Computed values

formula  space group  system  functional  remark  result  observed
Zr2TiSnS8  C2/m  +2.4% biaxial strain in the (100) plane, other dimensions held  PET-MAD-S 1.6 (machine-learned potential)  -  E<sub>strain</sub> 8.196 meV/atom; average in-plane normal stress (+ tensile, − compressive) 2.284 GPa  -
TaVN<sub>2</sub>  P4/mmm, no. 123  -  DFT-PBEsol  -  volume per atom 9.6 Å³ per atom  -
In<sub>2</sub>GaP<sub>3</sub>  Imm2, no. 44  applied [010]–[100] shear of +1.12%  HSE06@PBE  -  calculated bandgap energy 1.63 eV  -
CuBaF<sub>3</sub>  Pm-3m, no. 221  -  DFT-PBEsol  doubtful  D(E) averaged from about 0.2 eV below to about 0.2 eV above E<sub>F</sub> 0.129 states/eV per atom  -
CoPbH<sub>3</sub>  Cmcm, no. 63  -  r2SCAN+rVV10  -  D(E) averaged from about 0.2 eV below to about 0.2 eV above E<sub>F</sub> 0.440 states/eV per atom  -
ScTaCl8  P2  +2.25% shear strain between [010] and [100]  PBE+D3(BJ)  -  avg. NN distance r<sub>NN</sub> 2.341 Å; shortest bond length from Ta to its first coordination sphere 2.258 Å; longest Ta bond length in the first coordination shell 2.501 Å  -
InS  R3m, no. 160  fixed InSe cell  GLLB-SC  -  calculated bandgap energy 1.20 eV  unstrained InS (orthorhombic, Pnnm): band gap = 2.11 eV (single crystal, 10 K, optical absorption)
CuCoNi  I4mm, no. 107  -  DFT-r2SCAN  -  D(E) averaged from about 0.2 eV below to about 0.2 eV above E<sub>F</sub> 0.717 states/eV per atom; mean Fermi velocity ⟨v<sub>F</sub>⟩ 3.764 10⁵ m/s; degree of spin polarisation around E<sub>F</sub> -56.98 %; highest spin moment of any atom 1.906 Bohr magnetons  -